Crystal  Symmetry  Case  Functional  Remark  Result  measured
Ti₂GaAl(110)  P4/mmm  film 6.0 angstroms in thickness  PBEsol  -  DOS near EF (about ±0.2 eV) 1.226 states/eV per atom  -
tungstenite (tungsten disulfide)  P6₃/mmc  S_W× center, 24-atom host supercell  HSE06  doubtful: the k-points may have missed a band edge, or a crossing of bands  theoretical gap between the highest occupied and lowest unoccupied levels 0.578 eV  -
InBi (indium bismuthide)  F4̄3m  (110)-oriented surface, film 9.7 angstroms in thickness  PBEsol  -  ionisation energy 4.2 eV  -
AuCuSn₂(101̄0)  P3̄m1  film 14.7 angstroms in thickness  PBE  -  work function φ 4.3 eV  -
Ga3AlO6  Cm  neutral Li interstitial, 30-atom cell  PBE  -  theoretical largest spacing between adjacent energy levels near the Fermi level 2.776 eV; theoretical gap between the highest occupied and lowest unoccupied levels 0.000 eV  Al0.5Ga1.5O3 (alloy, monoclinic beta, C2/m): band gap 5.15 eV (film, XPS energy loss onset)
Ti (titanium)  Fm3̄m  Bᵢ× center, 27-atom host supercell  r2SCAN  -  largest displacement of a host atom 0.122 Å  -
cubic scandium oxide  Ia3̄  V_Sc× center (site 1 of 2), scandium-rich, 40 atoms/cell  PBEsol  -  ΔEf 14.0 eV  -
CuGaSSe  P3m1  (11-20) surface, 7.9 Å film  PBE  -  ionisation energy 5.0 eV  -
Au2Pb  Fd-3m  neutral Au vacancy, 24-atom cell, Pb-rich  r2SCAN  doubtful: it includes the strain energy of another functional's geometry  ΔEf 0.7 eV  -
wurtzite gallium phosphide  -  V_P× center, gallium-rich, 36 atoms/cell  WC  doubtful: it includes the strain energy of another functional's geometry  ΔEf 2.7 eV  -
SbSI (antimony sulfoiodide)  P2₁/m  -  RPBE  -  theoretical band gap 1.4 eV  SbSI (phase not stated): band gap 1.8 eV (indirect, microrods)
Au2CuSn3  R-3c  In substituting for Au, 25% In  vdW-DF-cx  -  DOS near EF (about ±0.4 eV) 0.387 states/eV per atom  -
O1-lithium titanium disulfide  -  V_S× center, relative to the pure elements, supercell of 36 atoms  PET-MAD-S 1.6 (machine-learned potential)  -  ΔEf 3.5 eV  -
Mg₆S₃SeTe₂  Pmm2  S_Te× center (site 2 of 2), relative to the pure elements, supercell of 24 atoms  PBEsol+D3(BJ)  doubtful: it includes the strain energy of another functional's geometry  ΔEf -1.4 eV  -
Rb₄TiSe₄  P4̄3m  -  HSE06  -  theoretical largest spacing between adjacent energy levels near the Fermi level 3.232 eV; theoretical gap between the highest occupied and lowest unoccupied levels 3.232 eV  -
Ga2Te2S  Cc  neutral Ga vacancy (next to 2 S and 2 Te), 40-atom cell, from the pure elements  SevenNet-0 (machine-learned potential)  -  ΔEf 1.3 eV  -